Calculated properties

Crystal	Space group	System	Functional	Remark	Result	measured
In2AsN	No. 123	-	optB88-vdW	doubtful: the cell and its end members may not have kept one structure	mixing energy relative to InN and InAs in the Fm-3m structure 416.5 meV atom⁻¹	-
Al3AuAs2Se2	No. 115	-	LC-ωPBE	-	calculated minimum direct band gap 6.306 eV	-
BiBa2KO5	No. 71	-2% biaxial strain in the (010) plane	r²SCAN	-	longest K–neighbour distance in the first coordination sphere 3.295 Å; relative change in the (010) interplanar spacing 1.716 %	-
In6P3As2Sb	No. 115	-	GGA-PBEsol	-	mean atomic volume 28 Å^3/atom	-
Al2CdSeTe3	No. 1	-1.5% uniaxial strain along [010]	r²SCAN	-	ε(0) 9	-
Cd2PbSeS2	No. 8	-	GGA-PBEsol	-	mean atomic volume 29 Å^3/atom	-
LiNaK2TeSe	No. 24	-	PET-OMat-S (machine-learned potential)	-	formation enthalpy -1.1 eV per atom	-
AlGaBP3	No. 44	on the lattice of GaAlBAs3	HSE06	without LO-TO splitting	highest phonon wavenumber at q = 0 (without LO–TO splitting) 603 cm^-1	-
RuTi4	No. 87	-	SOGGA	-	formation enthalpy -0.3 eV per atom	-
WNb2HfP4	No. 25	-	GGA-PBEsol	-	DOS within ~0.2 eV of EF 0.335 states/eV per atom; shear modulus (VRH average) 115.1 GPa; aggregate Young's modulus Y (VRH) 290.1 GPa; Poisson's ratio (Hill) 0.260; longitudinal acoustic velocity (polycrystalline average) 6.308 km s⁻¹; vt (polycrystal) 3.593 km s⁻¹	-
Sn2Mn2InLi	No. 74	-	r²SCAN	-	mean atomic volume 22 Å^3/atom	-
GaHf2N	No. 194	-	PET-OMat-S (machine-learned potential)	without LO-TO splitting	highest phonon wavenumber at q = 0 (without LO–TO splitting) 532 cm^-1	-
LaZnGa2Al4	P4/mmm	-	PET-MAD-S 1.6 (machine-learned potential)	-	C44 40.71 GPa; Poisson's ratio (Hill) 0.293; longitudinal acoustic velocity (polycrystalline average) 5.161 km s⁻¹; vt (polycrystal) 2.792 km s⁻¹; θD^el 347.9 K	-
HfHgF6	No. 148	-	GGA-PBEsol	without LO-TO splitting	highest phonon wavenumber at q = 0 (without LO–TO splitting) 627 cm^-1	-
Cu2ScNaCl6	No. 148	-	BEEF-vdW	-	formation enthalpy -1.5 eV per atom	-
NiLa2Te	No. 166	on the lattice of La2PtTe	GGA-PBEsol	-	DOS within ~0.2 eV of EF 0.631 states/eV per atom; mean Fermi speed 2.658 10⁵ m/s	-
Pd5PtAs	No. 123	-	GGA-PBEsol	-	DOS within ~0.2 eV of EF 0.693 states/eV per atom; shear modulus (VRH average) 57.94 GPa; aggregate Young's modulus Y (VRH) 158.2 GPa; C11 245.5 GPa; C12 179.9 GPa; C13 161.6 GPa	-
FeLiF4	No. 65	+1.6% uniaxial strain along [100], other dimensions held	r²SCANh	-	maximum local spin moment 4.199 μ_B; E(ε) − E(0) 1.519 meV atom⁻¹; σ_uniaxial (tensile > 0) 2.787 GPa	-
AlCu2Rh	No. 139	-	GGA-PBEsol	-	mean atomic volume 13 Å^3/atom	-
Au3K2Cs	No. 123	-	GGA-PBEsol	-	C44 12.19 GPa; Poisson's ratio (Hill) 0.301; longitudinal acoustic velocity (polycrystalline average) 2.002 km s⁻¹; vt (polycrystal) 1.069 km s⁻¹; θD^el 113.0 K	-
BeTe	No. 136	+2% uniaxial strain along [110]	r²SCAN+D4	without LO-TO splitting	highest phonon wavenumber at q = 0 (without LO–TO splitting) 507 cm^-1	BeTe (F-43m): highest zone-centre phonon = 461 cm⁻¹ (film, Raman scattering)
NiPtSi	No. 156	+1.2% uniaxial strain along [1-100]	r²SCAN	-	λep 0.243; electron mean free path at room temperature 12.36 nm	-
RbNa2H3	Immm	-	GGA-PBEsol	-	mean atomic volume 18 Å^3/atom	-
Nb3VP4	P3m1	-	PET-OMat-S (machine-learned potential)	doubtful: it relaxed to a cell whose proportions differ from the given one's by over 8%	C44 129.9 GPa; Poisson's ratio (Hill) 0.317; longitudinal acoustic velocity (polycrystalline average) 6.402 km s⁻¹; vt (polycrystal) 3.312 km s⁻¹; θD^el 438.8 K	-